DFT results

| compound | space group | case | method | remark | formation enthalpy [eV/atom] | measured |
|---|---|---|---|---|---|---|
| orthorhombic Na₉Sn₄ | Cmcm, #63 | - | GGA-PBEsol | - | -0.2 | - |
| orthorhombic CuGaSn₂O₆ | Pmm2, #25 | - | GGA-PBEsol | - | -1.3 | - |
| C15 ThRu₂ | - | - | MACE-MPA-0 (machine-learned potential) | - | -0.3 | formation enthalpy -86.5 kJ/mol (give or take 0.017, by direct synthesis calorimetry) |
| hexagonal Li₄NCl | P6̄m2, #187 | - | rev-vdW-DF2 | - | -0.7 | - |
| rhombohedral AuAgIn₆ | R3̄m, #166 | - | PET-OMat-S (machine-learned potential) | - | 0.0 | - |
| tetragonal LiKF₂ | P4/mmm, #123 | - | GGA-PBE | - | -2.6 | - |
| rhombohedral In₄PAs₃ | R3m, #160 | - | DFT-LDA | doubtful: it includes the strain energy of another functional's geometry | -0.2 | - |
| trigonal MgCdZn₂O₄ | P3m1, #156 | - | RPBE | doubtful: it includes the strain energy of another functional's geometry | -1.5 | - |
| hexagonal WMoP₂I₂ | P6̄m2, #187 | - | rev-vdW-DF2 | - | 0.2 | - |
| monoclinic NaSH | P2₁/m, #11 | - | PBE+D3(BJ) | - | -0.8 | NaSH (R-3m): formation enthalpy -238.9 kJ/mol (298.15 K) |
| orthorhombic CoAgCu₂ | Cmmm, #65 | - | DFT-LDA | doubtful: it includes the strain energy of another functional's geometry | 0.4 | - |
| ZrTi3N4Cl4 | Cmm2 | - | vdW-DF-cx | - | -2.0 | - |
| tetragonal SnWTe₈ | P422, #89 | - | GGA-PBEsol | doubtful: it includes the strain energy of another functional's geometry | 0.1 | - |
| monoclinic Pt₃Ni₄ | Cm, #8 | FM state | GGA-PBE | - | -0.1 | - |
| rhombohedral Pb₂ZrSnO₆ | R3m, #160 | - | GGA-PBEsol | doubtful: it includes the strain energy of another functional's geometry | -2.0 | - |
| monoclinic NbTi₃Ge₄Si₄ | C2, #5 | - | r²SCAN | - | -0.4 | - |
| cubic AlAs | Pa3̄, #205 | - | GGA-PBEsol | - | -0.3 | AlAs (F-43m): formation enthalpy -116.3 kJ/mol (298.15 K) |
| hexagonal Sc₂AlSb₃ | P6̄m2, #187 | - | GGA-PBEsol | - | -0.5 | - |
| orthorhombic Nd₂Co₃B₂C₄ | Cmmm, #65 | - | GGA-PBE | - | -0.1 | - |
| CdGa2O4 | Cc | - | SevenNet-l3i5 (machine-learned potential) | - | -1.6 | CdGa2O4 (Fd-3m): formation enthalpy -324.1 kcal/mol (298 K) |
| trigonal Ba₂SrZr₃O₉ | P3̄m1, #164 | - | MACE-MPA-0 (machine-learned potential) | - | -3.4 | - |
| monoclinic MoNiSi₂ | P2₁, #4 | - | GGA-PBE | doubtful: it includes the strain energy of another functional's geometry | -0.4 | - |
| InGaBSb3 | P3m1 | - | GGA-PBEsol | - | 0.3 | - |
| trigonal CdZn₅O₆ | P31m, #157 | - | PBE+D4 | doubtful: it includes the strain energy of another functional's geometry | -1.4 | - |
| Ir3Al4 | C2/m | - | GGA-PBE | doubtful: the cell's symmetry or starting geometry may have kept it from a lower structure | -0.5 | - |
| tetragonal WReO₆ | P4/mmm, #123 | - | GGA-PBEsol | doubtful: it includes the strain energy of another functional's geometry | -1.9 | - |
| Sn2GeSi | R3m | - | PET-OMat-S (machine-learned potential) | - | 0.1 | - |
| orthorhombic Sr₂HfTiO₆ | Pmm2, #25 | - | GGA-PBEsol | - | -3.3 | - |
| monoclinic WMoP₂As₂ | Cm, #8 | - | rSCAN | doubtful: it includes the strain energy of another functional's geometry | -0.3 | - |
| orthorhombic V₂S₃Te | Imm2, #44 | - | PBE+D3(BJ) | - | -0.8 | - |
| trigonal Hf₂NbO₆ | P3̄m1, #164 | - | MACE-MPA-0 (machine-learned potential) | - | -3.3 | - |
| cubic BaZrO₃ | - | - | GGA-PBEsol | - | -3.4 | formation enthalpy -423.2 kcal/mol (298 K) |